First-principles data

(10-10)-oriented trigonal scandium vanadium nitride Sc$_{2}$VN$_{3}$ surface (#164), 7.9 Å film by LDA → surface energy 2.87 J/m²
Ta (Im-3m), (110) surface, 18.8 Å film by MACE-MPA-0 (machine-learned potential) → surface energy 2.21 J/m² [measured: Ta (bcc, Im-3m): mean surface energy = 2.9 J/m² (value for 0 K)]
orthorhombic ordered In$_{0.25}$Al$_{0.75}$P$_{0.5}$Sb$_{0.5}$ (#25) by GGA-PBE → density 3.923 g/cm³, mean distance to the nearest neighbour 2.518 Å, lattice constant a 4.229 Å, lattice constant b 8.396 Å, lattice constant c 5.976 Å, mean distance from P to its 4 nearest neighbours 2.494 Å
TiPtSi2, (010) film, about 9 Å thick (on the ordered crystal's own axes) by GGA-PBEsol → density of states within about 0.2 eV of the Fermi level 0.586 states/eV per atom
(010)-oriented monoclinic ordered In$_{0.2}$Al$_{0.8}$P$_{0.6}$As$_{0.4}$ surface (#8), 6.0 Å film by PBE+D4 (remark: doubtful: it includes the strain energy of another functional's geometry) → surface energy 1.03 J/m²
tungstenite (tungsten(IV) sulfide) (#194) by vdW-DF2 → volume 20.2 Å³ per atom [measured: volume = 17.68 Å³/atom (diffraction)]
triclinic tantalum tungsten sulfide TaWS$_{4}$ (#1) by r2SCAN+rVV10 → calculated band gap 0.00 eV
trigonal HfIP (#156) by PBE+D3(BJ) → calculated band gap 1.50 eV
wurtzite AlN (P63mc), (11-20) surface, 4.7 Å film by PET-OMAD-S (machine-learned potential) → surface energy 2.43 J/m²
(100)-oriented orthorhombic ordered W$_{0.5}$Mo$_{0.5}$N surface (#44), 4.3 Å film by GGA-PBE → mean distance to the nearest neighbour 2.090 Å, distance between the film's outermost nuclei 2.714 Å, shortest distance between two atoms 2.052 Å
(10-10)-oriented trigonal titanium zirconium nitride TiZr$_{2}$N$_{3}$ surface (#164), 11.0 Å film by AM05 (remark: doubtful: it includes the strain energy of another functional's geometry) → surface energy 2.68 J/m²
tetragonal intermetallic AgCuIn$_{4}$ (#97) by vdW-DF2 (remark: doubtful: it includes the strain energy of another functional's geometry) → energy of formation 0.19 eV per atom